{"compound": "ordered ZrSe1.5S0.5", "space_group": "P21", "method": "PET-MAD-S 1.6 (machine-learned potential)", "formation energy [eV/atom]": -1.54}
{"compound": "L12 TaCo3", "space_group": "Pm-3m", "system": "neutral Co-on-Ta antisite, 32-atom cell", "method": "PBEsol", "mean outward shift of the defect site's first shell of neighbours [Å]": -0.068, "largest shift of a host atom [Å]": 0.068}
{"compound": "cadmium mercury telluride Cd2Hg5Te7", "space_group": "R3m", "method": "PET-OMat-S (machine-learned potential)", "bulk modulus [GPa]": 34}
{"compound": "CeAuSb2", "space_group": "P4/nmm", "method": "PBEsol", "net magnetic moment [μB/atom]": 0.12, "experimental value": "saturation moment per atom = 0.41 μB (single crystal, in a saturating field, along c, saturation magnetization near 7 T along the easy c axis)"}
{"compound": "rhodium nickel arsenide RhNiAs", "space_group": "P4/nmm", "system": "(100) facet, 3.6 Å thick film", "method": "r2SCAN", "remark": "doubtful: it includes the strain energy of another functional's geometry", "surface energy [J/m2]": 1.52}
{"compound": "Mg4AsBrCl4", "space_group": "Amm2", "method": "r2SCAN", "mean electron effective mass [m_e]": 0.31}
{"compound": "WCrGe2Si2", "space_group": "Amm2", "method": "PBE", "lattice constant a [Å]": 4.569, "lattice constant b [Å]": 4.573, "lattice constant c [Å]": 7.959}
{"compound": "AgAlTe2", "space_group": "I-42d", "system": "(110) surface, 13.2 Å film", "method": "PBEsol", "remark": "doubtful: it includes the strain energy of another functional's geometry", "surface energy [J/m2]": 0.32}
{"compound": "ZrTiCS", "space_group": "R3m", "system": "(11-20) surface, 10.0 Å film", "method": "RPBE", "remark": "doubtful: it includes the strain energy of another functional's geometry", "surface energy [J/m2]": 1.69}
{"compound": "rock-salt lead selenide", "system": "(001) facet, 12.2 Å thick film", "method": "PBE", "electron affinity [eV]": 3.31, "experimental value": "PbSe (Fm-3m): electron affinity = 4.2 eV"}
{"compound": "In2CO", "space_group": "P3m1", "system": "nitrogen-on-oxygen substitution, substitution level 1/9", "method": "PBE", "density of states within about 0.4 eV of the Fermi level [states/eV per atom]": 0.178}
{"compound": "Na3In", "space_group": "I4/mmm", "system": "(100) surface, 9.7 Å film", "method": "PBEsol", "calculated band gap [eV]": 0.00}
{"compound": "ordered Hf0.5Zr0.5S2", "space_group": "P2/m", "system": "atomically thin sheet, thickness of 2 layers", "method": "GLLB-SC", "calculated band gap [eV]": 2.11}
{"compound": "B3P2N", "space_group": "Cmc21", "method": "r2SCAN", "mean electronic relative permittivity": 8.066, "long-wavelength refractive index (mean over directions)": 2.840}
{"compound": "sodium silver chloride Na2Ag3Cl5", "space_group": "C2/m", "method": "PBE+D3", "mean electron effective mass [m_e]": 0.33}
{"compound": "carbon dioxide (CO2)", "space_group": "P3121", "method": "PBEsol", "lattice constant a [Å]": 4.028, "lattice constant c [Å]": 4.593}